Rb2Mn(SO4)F3 (P21/c): theory against experiment

Volume. Calculations give 15.85 Å³/atom with r²SCAN+U+rVV10 and 16.32 Å³/atom with r²SCAN+U. In the lab it is 16.07 Å³/atom (diffraction).